beta-GaAlO3, (100) surface plane, 11.8 Å film; WC; calculated band gap Eg: 2.8 eV [measured: GaAlO3 (alloy, R-3c): band gap = 6.45 eV (film, XPS energy-loss onset)]
VCrO2Br2, sheet; PBE+rVV10L+U; largest on-site spin moment: 3.129 μ_B
LuAP (space group R3m), Sn-on-Lu substitution (SnLu), 1 in 7; DFT-PBE; calculated largest gap near EF: 1.773 eV; calculated energy gap between occupied and unoccupied states: 0.000 eV
zirconium oxysulfide (space group P2_13), (001) surface plane, 8.6 Å film; DFT-PBE; E_surf: 1.3 J m-2
TaMo (space group Pm-3m); DFT-PBEsol; ρ_calc: 14.08 g/cm^3; mean nearest-neighbour (NN) spacing: 2.768 angstrom; mean Mo–neighbor distance (8 nearest neighbors): 2.768 angstrom; mean Ta–neighbor distance (8 nearest neighbors): 2.768 angstrom
SnGe2Te3 (space group Cm), Bi substituting for Sn, 1 in 4; DFT-r2SCAN; lattice constant a: 7.802 angstrom; cell length b: 4.288 angstrom; unit cell dimension c: 10.58 angstrom; average distance from the impurity site to the 6 nearest atoms: 3.206 angstrom; change in average atomic volume: -0.588 %
CsCl-type TaW, (110) surface plane, 6.9 Å film; DFT-r2SCAN (remark: doubtful: it includes the strain energy of another functional's geometry); E_surf: 3.2 J m-2
ordered W0.5Mo0.5Te2 (space group Pmma), two-dimensional structure, 2 layers; DFT (LDA); valence band maximum below the vacuum level: 5.0 eV
LaCu3Pt2 (space group P6/mmm); PET-OMat-S (machine-learned potential); elastic constant C44: 47.79 GPa; highest zone-center phonon frequency of the computed cell: 224.6 cm⁻¹; ΔH_mix relative to LaCu5 (P6/mmm) and LaPt5 (P6/mmm): -131.2 meV/atom; Hill-averaged Poisson ratio: 0.334; polycrystalline longitudinal sound velocity: 4.031 km/s; polycrystalline transverse sound velocity: 2.011 km/s
WSiC2 (space group P6_3mc); PET-OMat-S (machine-learned potential); formation energy: 0.3 eV atom⁻¹
Y2ScInN4 (space group P4mm), (110) surface plane, 11.9 Å film; DFT-PBEsol; electron affinity χ: 2.6 eV
Mg3H2Cl4 (space group I4/mmm), (100) surface plane, 3.6 Å film; DFT-PBEsol; calculated Eg^dir: 4.282 eV
Ta (space group Im-3m), neutral C interstitial, 32-atom cell; DFT-PBE; electronic density of states near the Fermi level (within about 0.4 eV): 1.098 states/eV per atom
cadmium orthostannate (space group Pbam), (010) surface plane, 14.9 Å film; DFT (LDA); valence band maximum below the vacuum level: 6.1 eV
Cd5HgS3TeSe2 (space group Pm); DFT-PBE; volume: 29 Å3/atom
GeSi3C3Sn (space group P3m1), neutral vacancy on the C sublattice (VC) (site 1 of 3), under -1.5% of biaxial strain in the (0001) plane (on the ordered crystal's own axes), 32-atom cell, from the pure elements; DFT-PBEsol; formation energy E_f: -1.4 eV
Zr4Al2CO (space group P-3m1), neutral vacancy on the Al sublattice (VAl), 32-atom cell, from the pure elements; DFT-PBE (remark: doubtful: it includes the strain energy of another functional's geometry); formation energy E_f: 2.7 eV
LaNbN2Cl2 (space group R3m), two-dimensional structure, 2 layers; DFT (LDA) (remark: doubtful); electron affinity χ: 5.9 eV
GST124 (space group R3m); rVV10; volume: 33 Å3/atom
rutile-type silicon dioxide, neutral native O interstitial (O_i), 24-atom cell, Si-rich; DFT-PBE (remark: doubtful: it includes the strain energy of another functional's geometry); formation energy E_f: 9.7 eV
2H-WSSe (space group P6_3mc), two-dimensional structure, 3 layers; r2SCAN+rVV10 (remark: doubtful); valence band maximum below the vacuum level: 3.9 eV
Ru2PtNi (space group P3m1); DFT (LDA) (remark: doubtful: it includes the strain energy of another functional's geometry); formation energy: 0.0 eV atom⁻¹
Hg4ZnSeTe4 (space group R3m), (11-20) surface plane, 4.5 Å film; DFT-PBEsol; mean nearest-neighbour (NN) spacing: 2.644 angstrom; film thickness measured between the outermost atomic centers: 2.957 angstrom; minimum interatomic distance: 2.556 angstrom
beta-Sn-type indium(III) antimonide, (100) surface plane, 11.6 Å film; DFT-PBEsol; E_surf: 0.4 J m-2
brizziite (sodium antimonate), neutral vacancy on the Sb sublattice (VSb), 40-atom cell, from the pure elements; PET-OMat-S+D3(BJ) (machine-learned potential); formation energy E_f: 13.0 eV
NiCuAl3 (space group P3m1), Co-on-Ni substitution (CoNi), 25% Co; DFT (LDA); electronic density of states near the Fermi level (within about 0.4 eV): 0.226 states/eV per atom
orthorhombic distrontium silicide (space group Pnma); PBE+D3(BJ); volume: 32 Å3/atom [measured: volume = 33.35 Å³/atom (diffraction)]
ZnCdIn4O8 (space group F-43m), neutral native Zn interstitial (Zn_i), 28-atom cell; DFT-PBEsol; calculated largest gap near EF: 0.674 eV; calculated energy gap between occupied and unoccupied states: 0.000 eV
indium (space group P6_3/mmc), (0001) surface plane, 8.1 Å film; DFT (LDA); E_surf: 0.4 J m-2 [measured: In (phase not stated): mean surface energy = 0.674 J/m² (high temperature, printed temperature unit doubtful)]
CuFeOSe (space group P3m1), (11-20) surface plane, 3.5 Å film; DFT-PBE (remark: not the ground state); net magnetic moment μ: 1.0 μ_B/atom
ScPd5I2 (space group I4/mmm), two-dimensional structure, 1 layer; PBE+D3(BJ); work function φ: 4.5 eV
RbAu4In2 (space group I4/mcm), neutral antisite Au on the In sublattice (AuIn), 28-atom cell, from the pure elements; r2SCAN+D4 (remark: doubtful: it includes the strain energy of another functional's geometry); formation energy E_f: 0.7 eV